Calculated properties

compound	space group	case	experimental value	theory	remark	result
Cs₂RbGaF₆	Fm3̄m	-	-	evGW0@r2SCAN	-	calculated bandgap energy 10.59 eV
3R-WS₂	-	(0001) biaxial strain, ε = +1.2%	-	r2SCAN+D3(BJ)	-	ΔE vs. the undeformed cell 4.812 meV/atom; avg. in-plane stress (+ = tension) 3.597 GPa
Zn2SeTe	I-42d	-	-	PBEsol	-	aggregate compressional wave velocity VP 4.060 km/s; transverse acoustic velocity vT in polycrystalline form 2.163 km/s; Debye temperature ΘD from the average sound velocity 245.9 K
TiNb₂TaC₃	R3m	-	-	PBEsol	without LO-TO splitting	highest-frequency Γ mode without LO–TO splitting 687 cm^-1
NaGaO₂	R3̄m	(0001) biaxial strain, ε = +1%	unstrained NaGaO2 (β-NaFeO2 type, Pna21): density 3.91 g/cm³	r2SCAN	-	lattice parameter along the a axis 3.007 angstrom; lattice parameter c 15.87 angstrom; density 4.998 g/cm3; mean nearest-neighbour (NN) spacing 2.110 angstrom; minimum first-shell distance around Na 2.361 angstrom; longest Na bond length in the first coordination shell 2.361 angstrom
BaY	Cmmm	-	-	r2SCAN	-	E_f 0.31 eV atom⁻¹
FeCo₂Al₄	I4/mmm	-	-	PBEsol	-	net magnetization 0.02 μB per atom
TiNbCAs	P63mc	-	-	LDA	-	volume 13.2 Å^3/atom
tetragonal zircon BiVO4	I41/amd	-	volume 14.63 Å³/atom (diffraction)	MACE-MPA-0 (machine-learned potential)	-	volume 14.8 Å^3/atom
Mo3Ir	P2/m	-	-	HSE06	-	electronic DOS in a window of about ±0.2 eV centered on the Fermi energy 0.723 states/eV per atom; average band velocity magnitude at EF 5.126 10⁵ m/s
WRu₃Cu₂	P4/mmm	-	-	r2SCAN+SOC	-	E_f 0.31 eV atom⁻¹
Rb3Cl2Br	P-3m1	-	-	PBEsol	-	electron band mass 0.40 m0
KTlTeSe₄	Cm	(001) biaxial strain, ε = +0.8%	-	r2SCAN	without LO-TO splitting	highest-frequency Γ mode without LO–TO splitting 257 cm^-1
alpha-Bi2O3	P21/c	-	volume 16.51 Å³/atom (diffraction)	LDA	-	volume 15.7 Å^3/atom
Ag₂MgSnCl₆	R3	-	-	PET-MAD-S 1.6 (machine-learned potential)	-	isotropic shear modulus μ (Hill approximation) 8.94 GPa; aggregate Young's modulus Y (VRH) 24.92 GPa; elastic stiffness constant C11 55.41 GPa; elastic stiffness constant C12 35.29 GPa; elastic stiffness constant C13 32.98 GPa; elastic stiffness constant C33 43.00 GPa
IrPt3Sn8	Pm-3m	-	-	HSE06	-	maximum zone-centre vibrational frequency of the computational cell 191.3 cm^-1
ZnMoS4	P2/c	-	-	PET-MAD-S 1.6 (machine-learned potential)	-	bulk elastic modulus 28 GPa
Cs2BrClF4	P2/m	-	-	r2SCAN	-	E_f -1.89 eV atom⁻¹
Al₂PbBr₆	R3	-	-	vdW-DF2	-	E_f -1.30 eV atom⁻¹
LiMgIrSn	F4̄3m	-	-	HSE06	-	lowest zone-center optical phonon frequency (negative if imaginary) 134.0 cm^-1
Sn	C2/m	-	Sn (I41/amd): volume 27.06 Å³/atom (298 K, diffraction)	PBEsol	-	volume 36.3 Å^3/atom
Mg₃N₂	R3̄c	-	Mg3N2 (Ia-3): formation enthalpy -482 kJ/mol	HSE06	doubtful: it includes the strain energy of another functional's geometry	E_f -0.72 eV atom⁻¹
Ru₂CuNi	P4mm	-	-	MACE-MPA-0 (machine-learned potential)	-	lowest zone-center optical phonon frequency (negative if imaginary) 124.0 cm^-1
Ca2PF	Pmmn	+2% biaxial strain in the (001) plane	-	PBEsol+D3	-	lowest zone-center optical phonon frequency (negative if imaginary) 96.27 cm^-1